DFT results

Within r²SCAN+D3(BJ), AtCaHO (space group C2/m) is found to have an electron band mass of 0.26 m_0.

intermetallic MgLaPt2Zn2 (space group P-3m1) was studied in r²SCAN, where its enthalpy of formation equals -0.9 eV per atom.

the magnesium nickel nitride Mg2NiN2 (space group C2/m) (+1.5% (001) biaxial strain) was studied in PET-MAD-S 1.6 (machine-learned potential), where its E(ε) − E(0) equals 4.078 meV per atom and its mean in-plane normal stress in the tension-positive convention equals 3.587 GPa.

the strontium zinc oxide SrZn2O3 (space group Immm) (-1.5% (001) biaxial strain) was studied in PBEsol, where its atomic volume equals 12 Å^3/atom.

TiFeIrZn (space group F-43m) was studied in PBEsol, where its enthalpy of formation equals -0.4 eV per atom.

Within BLYP, W2Re (space group Cmmm) is found to have a calculated E_gap of 0.0 eV.

Within HSE06, the potassium sodium titanium sulfide KNa3TiS4 (space group P-43m) is found to have a calculated E_gap of 3.8 eV.

BaSeI (space group Immm) (on the lattice of BaTeI) was studied in r²SCAN0, where its calculated E_gap equals 3.9 eV.

Sr2Y2CuAgSe6 (space group Amm2) was studied in r²SCAN (remark: without LO-TO splitting), where its highest phonon wavenumber at q = 0 (without LO–TO splitting) equals 201 cm-1.

Within optB88-vdW, silver(I) iodide (space group Cmme) (remark: doubtful: it relaxed to a cell whose proportions differ from the given one's by over 8%) is found to have an atomic volume of 37 Å^3/atom. In the lab, AgI (P6mm) shows a volume of 34.45 Å³/atom (diffraction).

the sodium cadmium aluminum selenide NaCd2AlSe4 (space group I-4) (at 2 GPa) was studied in DSH, where its calculated direct gap E_g,dir equals 3.132 eV.

Within PBEsol, AsB3N2 (space group I-4m2) is found to have an atomic volume of 8 Å^3/atom.

MgNiTh2N4 (space group Pmm2) was studied in PBEsol (remark: without LO-TO splitting), where its highest phonon wavenumber at q = 0 (without LO–TO splitting) equals 611 cm-1.

the cadmium yttrium nitride CdY3N (space group Pmmm) was studied in PBEsol, where its density of states within about 0.2 eV of the Fermi energy equals 0.738 states/eV per atom, its Voigt–Reuss–Hill shear modulus equals 36.85 GPa, its VRH Young's modulus equals 94.27 GPa, its unscreened plasma energy averaged over polarisation directions equals 3.177 eV, its ρ_0λ averaged over transport directions equals 18.66 10⁻¹⁶ Ω m² and its Hill-averaged Poisson ratio equals 0.279.

In4PSb3 (space group P3m1) (at the lattice parameters of In4AsSb3) was studied in PBEsol (remark: without LO-TO splitting), where its highest phonon wavenumber at q = 0 (without LO–TO splitting) equals 284 cm-1.

NbFeP (space group F-43m) was studied in PBEsol, where its incompressibility equals 230 GPa.

Within LDA, YGa4AlAs6 (space group P3m1) is found to have an orientationally averaged effective hole mass (harmonic average) of 0.215 m_0.

Cd2PbSe2Te2Zn (space group Cm) was studied in r²SCAN, where its longitudinal wave velocity of the polycrystalline aggregate equals 2.965 km s⁻¹, its polycrystalline shear wave velocity equals 1.454 km s⁻¹ and its Debye temperature from elastic constants equals 154.5 K.

Cu2PtIn (space group I4/mmm) was studied in PET-MAD-S 1.6 (machine-learned potential) (remark: without LO-TO splitting), where its highest phonon wavenumber at q = 0 (without LO–TO splitting) equals 206 cm-1.

C3Ge2HfSi4 (space group Cm) was studied in PBEsol, where its atomic volume equals 14 Å^3/atom.

Within PET-OMat-S (machine-learned potential), intermetallic CoCu4Sn (space group F-43m) (remark: not the ground state) is found to have an incompressibility of 117 GPa.

the cobalt indium germanide Co3In2Ge (space group Cmmm) was studied in HSE06 (remark: without LO-TO splitting), where its highest phonon wavenumber at q = 0 (without LO–TO splitting) equals 313 cm-1.

Within PBEsol, AsGa3P2 (space group Imm2) is found to have a Voigt–Reuss–Hill shear modulus of 49.79 GPa, a VRH Young's modulus of 123.6 GPa, a Hill-averaged Poisson ratio of 0.241, a Vickers hardness predicted by an empirical model of 7.518 GPa and a longitudinal wave velocity of the polycrystalline aggregate of 5.646 km s⁻¹.

Within RPA@r²SCAN, intermetallic MgNiGa (space group I4mm) (remark: doubtful: it includes the strain energy of another functional's geometry) is found to have an enthalpy of formation of -0.3 eV per atom.

Within HSE06, Pb2STe (space group R-3m) is found to have an atomic volume of 30 Å^3/atom.

Within vdW-DF, the potassium sodium gold sulfide KNaAu2S2 (space group Amm2) is found to have an atomic volume of 27 Å^3/atom.

Within r²SCAN, intermetallic Hf2Sn (space group I4/mcm) is found to have an atomic volume of 22 Å^3/atom.

Within r²SCAN+rVV10, intermetallic Nb2IrCo5 (space group Amm2) is found to have an atomic volume of 12 Å^3/atom.

the iridium indium sulfide IrInS (space group Pmn2_1) was studied in PBEsol (remark: doubtful), where its electron band mass equals 0.66 m_0.

Ga4SSe3Te2 (space group R3m) was studied in r²SCAN+D3(BJ), where its calculated E_gap equals 0.0 eV.

Within HSE06, Cd3Se2Te (space group C2) (at the lattice parameters of Hg3Se2Te) is found to have a calculated E_gap of 0.7 eV.

Within N12, the copper mercury indium telluride CuHg2InTe4 (space group Cm) (+3.6% (010) biaxial strain) is found to have an E(ε) − E(0) of 17.09 meV per atom and a mean in-plane normal stress in the tension-positive convention of 2.375 GPa.